Computed values

- gallium antimonide-I, under biaxial strain of -1.2% in the (111) plane: PET-MAD-S 1.6+D3(BJ) (machine-learned potential) mean atomic volume 27.9 Å³ per atom
- rhombohedral barium germanate (space group R3̄), under biaxial strain of +0.5% in the (112̄0) plane: DFT-r2SCAN mean atomic volume 14.2 Å³ per atom
- tetragonal Ba₂CoAgC (space group P4/mmm): DFT-HSE06 mean atomic volume 25.0 Å³ per atom
- rutile tin dioxide, under biaxial strain of +3% in the (100) plane: DFT-PBEsol mean atomic volume 12.4 Å³ per atom; vs measured: unstrained SnO2 (P42/mnm): volume 11.91 Å³/atom (diffraction)
- tetragonal Nb₂Pd (space group I4/mcm): HSE12 mean atomic volume 17.2 Å³ per atom
- Al4PAsSb2 (space group R3m): rev-vdW-DF2 mean atomic volume 25.7 Å³ per atom
- Tl2PtIBr5 (space group I4mm): SevenNet-0 (machine-learned potential) mean atomic volume 34.2 Å³ per atom
- tetragonal La₃CuN₃ (space group P4/mmm): DFT-r2SCAN mean atomic volume 17.7 Å³ per atom
- tetragonal LiAgGa₂Te₄ (space group I4̄), +2.4% [110] uniaxial strain: DFT-r2SCAN mean atomic volume 30.6 Å³ per atom
- tetragonal Cs₂AgTlCl₂F₄ (space group I4/mmm): r2SCAN+SOC mean atomic volume 23.4 Å³ per atom
- cubic WV₂ (space group Fd3̄m): DFT-HSE06 mean atomic volume 13.9 Å³ per atom
- rhombohedral SrCuZnGa (space group R3m): PET-OMat-S (machine-learned potential) mean atomic volume 22.4 Å³ per atom